Computed values

We ran r2SCAN0 on cubic germanium(II) telluride and found that its lattice constant a is 5.950 Å. Experiment gives it a = 6.01 Å (β, rock-salt, high-temperature phase, stable above 630-700 K).
When orthorhombic zinc monoantimonide (Pbca) is calculated with r2SCAN, the lattice constant a is 6.217 Å, the lattice constant b is 7.734 Å and the lattice constant c is 8.135 Å. When it is measured, a = 6.162 Å (orthorhombic ZnSb, single crystal, 9 K, single-crystal XRD, on the paper's own axes).
When zirconium(IV) silicate (I41/amd) is calculated with r2SCAN+D3, the lattice constant a is 6.607 Å and the lattice constant c is 5.980 Å. When it is measured, a = 6.604, c = 5.979 Å (zircon, synthetic).
We ran vdW-DF2 on BiTeCl (P63mc) and found that its lattice constant a is 4.453 Å and its lattice constant c is 12.892 Å. Experiment gives it a = 4.241 Å.
When SrIn2O4 (Pnma) is calculated with BEEF-vdW, the lattice constant a is 10.004 Å, the lattice constant b is 3.331 Å and the lattice constant c is 11.692 Å. As measured, it has a = 9.809, b = 3.265, c = 11.449 Å (diffraction, on the paper's own axes).
We ran PBE on CrB (Cmcm) and found that its lattice constant a is 2.926 Å, its lattice constant b is 7.838 Å and its lattice constant c is 2.914 Å. Experimentally, it has a = 2.969, b = 7.858, c = 2.932 Å (diffraction, on the paper's own axes).
When rutile germanium(IV) oxide (P42/mnm) is calculated with r2SCAN+D4, the lattice constant a is 4.398 Å and the lattice constant c is 2.867 Å. Experiment gives it a = 4.39, c = 2.86 Å (rutile).
We ran r2SCAN+rVV10 on Cu2PbO2 (C2/c) and found that its lattice constant a is 8.066 Å, its lattice constant b is 8.228 Å, its lattice constant c is 6.022 Å and its cell angle β is 132.93 degrees. In experiments on it, a = 8.223, b = 8.289, c = 6.015 Å (diffraction, on the paper's own axes).